Tl2CdCl4 (C2/c) by r2SCAN+rVV10 => atomic volume 27.9 Å^3/atom
TiCu3LiSe4 (P-43m, cubic) by r2SCAN => atomic volume 20.7 Å^3/atom
Pb3Rh2 (P-3m1, trigonal) by r2SCAN+rVV10 => atomic volume 21.6 Å^3/atom
CdCu4Ho (F-43m, cubic) by r2SCAN => atomic volume 15.1 Å^3/atom; vs measured: volume = 15.75 Å³/atom (diffraction)
Hf11GaN12 (P3m1, trigonal) by r2SCAN => atomic volume 12.0 Å^3/atom
Sr3H10B2F2 (P-1, triclinic) by r2SCANh => atomic volume 10.9 Å^3/atom
Zn5Pt11 (P2/m, monoclinic) by r2SCAN => atomic volume 14.7 Å^3/atom
KHF2 (Pa-3, cubic) by r2SCAN+rVV10 => atomic volume 15.2 Å^3/atom; vs measured: KHF2 (I4/mcm): volume = 13.68 Å³/atom (diffraction)